When Pt3Ni [Pmmm, orthorhombic] is calculated with PBEsol+SOC, the net magnetization is 0.23 μ_B/atom.
We ran GGA-PBEsol on a (010) slab of YScGe2 [Pmc21, orthorhombic] (11.1 Å film) and found that its electronic density of states near the Fermi level (within about 0.2 eV) is 0.743 states/eV per atom.
We ran HSE on a (11-20) slab of BaCu2Si [P63/mmc, hexagonal] (10.3 Å film) (remark: doubtful: it includes the strain energy of another functional's geometry) and found that its γ_surf is 0.78 J m⁻².
When the (110) surface of monoclinic ZrO2 [P21/c] (10.9 Å film) is calculated with r2SCAN+D3(BJ)-ATM, the theoretical minimum vertical band gap is 4.230 eV. Experiment gives bulk ZrO2 (monoclinic, P21/c) a smallest direct gap of 5.3 eV (electron energy loss spectroscopy).
When a (010) slab of In4GaAs4Sb [Cm, monoclinic] (8.6 Å film) is calculated with r2SCAN+D3(BJ)-ATM, the γ_surf is 0.61 J m⁻².
When a (11-20) slab of HfTaB4 [P6/mmm, hexagonal] (6.2 Å film) is calculated with HSE, the electronic density of states near the Fermi level (within about 0.2 eV) is 0.213 states/eV per atom.
When LaAuS2 [C2/m] is calculated with GGA-PBEsol (remark: without LO-TO splitting), the highest optical phonon frequency at Γ is 378 cm-1.
When BaSrAl4Ge4 [Cmmm] is calculated with PET-MAD-S 1.6 (machine-learned potential) (remark: doubtful: it relaxed to a cell whose proportions differ from the given one's by over 8%), the Debye temperature Θ_D from the average sound velocity is 255.9 K.
We ran HSE on the (11-20) surface of Sc2AsSe [R-3m] (5.7 Å film) (remark: doubtful: it includes the strain energy of another functional's geometry) and found that its γ_surf is 1.22 J m⁻².
When a (110) slab of Y3Ag2Al [P4/mmm, tetragonal] (5.0 Å film) is calculated with r²SCAN, the γ_surf is 1.14 J m⁻².
We ran AK13 on Y at the Mo position in scheelite-type strontium molybdate(VI) (25% Y) and found that its total magnetization of the cell is 3 μB and its maximum local spin moment is 0.735 μB.
When I at the Se position in Cd3SeTe2 [Cc, monoclinic] (1 in 6) is calculated with PET-OMat-S (machine-learned potential), the ΔE_sub is 0.35 eV.
We ran r²SCAN on Ni at the Co position in LaCo2 [Fd-3m, cubic] (1 in 16) (remark: doubtful: it includes the strain energy of another functional's geometry) and found that its ΔE_sub is -0.35 eV.
When UO3 [P212121] is calculated with HSE, the theoretical minimum vertical band gap is 4.081 eV. When UO3 (P21) is measured, the band gap is 2.17 eV (experimental value quoted from Idriss).
We ran GGA-PBEsol on MgAgCl3 [R-3, rhombohedral] and found that its Hill shear modulus is 7.26 GPa, its aggregate Young's modulus Y (VRH) is 20.64 GPa, its second-order elastic constant C11 is 68.61 GPa, its second-order elastic constant C12 is 41.26 GPa and its second-order elastic constant C13 is 34.10 GPa.
We ran r2SCAN+rVV10+SOC on Pb substituting for Ga in LaRhGa [P4/nmm] (1 in 8) and found that its electronic density of states near the Fermi level (within about 0.4 eV) is 0.669 states/eV per atom.